Simulation summary

MgHgSi₂P₄ in I-4 by LDA -> computed band gap 1.43 eV
LaAgTe₂ (lanthanum silver telluride) in P-42₁m, on the lattice of TbAgTe2 by r2SCANh -> computed band gap 1.52 eV
LiBaBi intermetallic in P6₃/mmc, on the lattice of LiBaSb by HSE -> computed band gap 1.11 eV
Sc₂Se₃ (scandium selenide) in P2₁/m by HSE -> computed band gap 1.67 eV [experiment: Sc2Se3 (Fddd): band gap 2.13 eV]
GeSi2 in I-4m2, -3% biaxial strain in the (001) plane by HSE -> computed band gap 0.76 eV
TaRuN₂ (tantalum ruthenium nitride) in Pmm2 by HSE -> computed band gap 0.00 eV
Cs₄IF₃ in Pm-3m by GW (G₀W₀@r2SCAN) -> computed band gap 6.83 eV
K₂Li₄AsSb in Pmm2 by HSE -> computed band gap 1.29 eV
tetragonal scheelite LuNbO₄ by GGA-PBEsol -> computed band gap 3.70 eV
R-Nb₂O₅, +2% uniaxial strain along [010] by HSE -> computed band gap 3.65 eV [experiment: Nb2O5 (phase not stated): band gap 3.4 eV (n-type)]
Cl in Cmce, at 8 GPa by HISS -> computed band gap 4.76 eV
vacancy-ordered double perovskite Cs₂ZrBr₆ in Fm-3m by r2SCAN+D3(BJ) -> computed band gap 3.13 eV [experiment: Cs2ZrBr6 (Fm-3m): optical gap 3.76 eV (nanostructure, UV-visible absorption onset)]
D019 MoIr₃ by HISS -> computed band gap 0.00 eV
In₅N₃Sb₂ in R-3m, on the lattice of In5N3As2 by HISS -> computed band gap 0.00 eV
NbS₂ (niobium sulfide) in P4₂/mnm, at 2.5 GPa by GGA-PBEsol -> computed band gap 0.00 eV [experiment: NbS2 (phase not stated) at ambient pressure: band gap 0 eV (a metal, no gap)]
IrB in Immm by HISS -> computed band gap 0.00 eV